Calculated properties

With PET-OMat-S (machine-learned potential), we obtain for monoclinic HfMn3Fe3Ge6 (P2) a ΔHf of -0.27 eV per atom.
With AM05, we obtain for a (1 1 0)-oriented surface of tetragonal MgCrO4 (I41/amd) (film thickness 4.7 Å) (remark: doubtful) an E_vac − E_VBM of 7.37 eV.
Calculations on monoclinic Zn2InGaAl2O8 (C2/m) with DFT-LDA (remark: doubtful: it includes the strain energy of another functional's geometry) yield a ΔH_mix relative to ZnInAlO4 (Imma) and ZnGaAlO4 (Imma) of 5.670 meV per atom.
With DFT (PBE), we obtain for neutral Li in an interstitial position (Li_i) in triclinic MnZnAl4Te8 (P1) (cell size N_atoms = 28) a total spin moment ms of the cell of 9 Bohr magnetons and a largest on-site spin moment of 3.802 Bohr magnetons.
Calculations on a film, in (111) orientation, of Ag3Au (thickness t ≈ 9 Å) with DFT (PBEsol) yield a WF of 4.74 eV.
With rVV10, we obtain for monoclinic SnGeS3 (P21/c) an a-axis length of 7.302 Å, a lattice parameter b of 10.23 Å, a lattice constant c of 6.980 Å, a density of 3.795 g/cm^3, a mean nearest-neighbor separation of 2.343 Å and a conventional unit cell angle β of 105.3 degrees. In the lab, it shows b = 10.22, c = 6.873 Å (on the paper's own axes) and a density of 3.879 g/cm³ (monoclinic, calculated from X-ray cell).
With PBE+D3(BJ), we obtain for a sheet of Sb2SeTe2 (R3m) (1 layer) (remark: doubtful) an E_vac − E_VBM of 4.89 eV.
With DFT-LDA, we obtain for a (11-20)-oriented surface of trigonal Si2CGe (P3m1) (film thickness 7.0 Å) an E_vac − E_VBM of 4.58 eV.
Calculations on a neutral Cd vacancy (VCd) (site 2 of 2) in tetragonal Cd3ZnS4 (P-42m) ((001) biaxial strain ε = -0.5%, 32-atom cell, relative to the pure elements) with DFT (PBEsol) yield a formation enthalpy of 3.91 eV.
With DFT (r2SCAN), we obtain for a neutral O vacancy (VO) in tetragonal MgZnO2 (I41/amd) (cell size N_atoms = 32) an average outward breathing displacement of the defect's nearest neighbours of -0.063 Å and a maximum host-atom displacement of 0.428 Å.
Calculations on a neutral Pt vacancy (next to 6 S) in SnPt2S3Se3 (P3m1) (36-atom cell) with r2SCAN+D3(BJ) yield an average outward breathing displacement of the defect's nearest neighbours of 0.134 Å and a maximum host-atom displacement of 0.466 Å.
Calculations on neutral P on the Ga site (PGa) (site 1 of 2) in trigonal Ga2AlP3 (P3m1) (cell size N_atoms = 24) with PBE+U yield a theoretical max. energy gap near EF of 0.290 eV and a theoretical HOMO-LUMO energy gap ΔEHL of 0.000 eV.
Calculations on a (10-10)-oriented surface of WZ GaAs (film thickness 17.5 Å) with bond-order (force field) yield a surface energy σ of 0.94 J/m². Experiment gives GaAs (F-43m) a surface energy of 0.76 J/m² (single crystal, (110) face, double cantilever beam).
Calculations on a neutral Nb vacancy (VNb) (site 2 of 4) in orthorhombic HfTaNb4N6 (Amm2) (cell size N_atoms = 24) with DFT (r2SCAN) yield a density of states within about 0.4 eV of the Fermi energy of 0.266 states/eV per atom.
With DFT (PBEsol), we obtain for monoclinic Lu4S5O (C2) a ⟨ε∞⟩ of 6.575 and a directionally averaged long-wavelength refractive index of 2.564.
Calculations on a (11-20)-oriented surface of rhombohedral TiCrC2 (R-3m) (film thickness 4.4 Å) with DFT-LDA (remark: doubtful: it includes the strain energy of another functional's geometry) yield a surface energy σ of 3.48 J/m².
With PET-MAD-S 1.6 (machine-learned potential), we obtain for a neutral Ta vacancy (site 2 of 2) in Ta3NbC4 (I4/mmm) (32-atom cell, from the pure elements) a formation enthalpy of 3.98 eV.
Calculations on W at the Ta position (WTa) (site 1 of 3) in triclinic Zr2Ta5C7 (P-1) (sublattice concentration 1/10) with DFT (PBEsol) yield a density of states within about 0.4 eV of the Fermi energy of 0.301 states/eV per atom.
With DFT (PBEsol), we obtain for B substituting for C in Zr4Al2CN (P-3m1) (1 in 4) a density of states within about 0.4 eV of the Fermi energy of 0.393 states/eV per atom.
With MACE-MPA-0 (machine-learned potential), we obtain for a neutral vanadium vacancy (Vac_V) in hexagonal HfVN2 (P-6m2) (32-atom cell, μi = μi(pure element)) a formation enthalpy of 0.62 eV.
Calculations on In at the Sn position (InSn) in α-SnO (P4/nmm) (sublattice concentration 1/16) with PBE+D3(BJ) yield an energy of substitution of 0.46 eV.
With DFT (PBEsol), we obtain for cubic Ce3ZrO8 (Pm-3m) (remark: doubtful) an average electron effective mass of 6.68 m₀.
Calculations on a neutral As vacancy (next to 3 Ga and 1 In) in In2GaAs3 (P3m1) (24-atom cell) with DFT (r2SCAN) yield an average outward breathing displacement of the defect's nearest neighbours of -0.096 Å and a maximum host-atom displacement of 0.776 Å.
Calculations on a (1 1 0)-oriented surface of tetrataenite (NiFe) (film thickness 10.5 Å) with PET-OMat-S (machine-learned potential) yield a surface energy σ of 2.49 J/m².
Calculations on a neutral Al vacancy (VAl) (site 2 of 3) in orthorhombic TiTaAl6 (Cmmm) (in-plane biaxial strain of +1.5%, (001)-oriented ({110} in the tetragonal setting), supercell size 32 atoms) with DFT-LDA yield an average outward breathing displacement of the defect's nearest neighbours of -0.046 Å and a maximum host-atom displacement of 0.170 Å.
Calculations on triclinic CaAl2Ga2O7 (P-1) with SCAN yield an average electron effective mass of 0.41 m₀.
With DFT (PBE), we obtain for a (11-20)-oriented surface of hexagonal MnB2 (P6/mmm) (film thickness 4.5 Å) (remark: not the ground state) a surface energy σ of 2.45 J/m².
Calculations on a two-dimensional crystal of monoclinic Hf2TiS6 (C2/m) (thickness 1 layer) with r2SCAN+D3(BJ) yield an energy of cleavage of 0.35 J/m².
With DFT (PBE), we obtain for the neutral O self-interstitial (O_i) in rhombohedral NiO (R-3m) (supercell of 28 atoms, under oxygen-rich conditions) a formation enthalpy of 1.71 eV.
With DFT (r2SCAN), we obtain for B at the Si position (BSi) (next to 4 Si) in tetragonal SiSn (I-4m2) (B doping level: 16.7%) a density of states within about 0.4 eV of the Fermi energy of 0.191 states/eV per atom.
With PET-MAD-S 1.6 (machine-learned potential), we obtain for neutral In on the Ga site (InGa) in trigonal In2GaSb3 (P3m1) (24-atom cell, μi = μi(pure element)) a formation enthalpy of -0.10 eV.
With DFT (r2SCAN), we obtain for N at the C position (NC) (next to 1 Si and 3 Ti) in hexagonal TiSi2C3 (P63mc) (N doping level: 16.7%) an a-axis length of 3.127 Å, a lattice constant c of 15.71 Å, an average distance from the dopant site to its 4 nearest neighbors of 1.944 Å and a relative change in volume per atom of -1.358 %.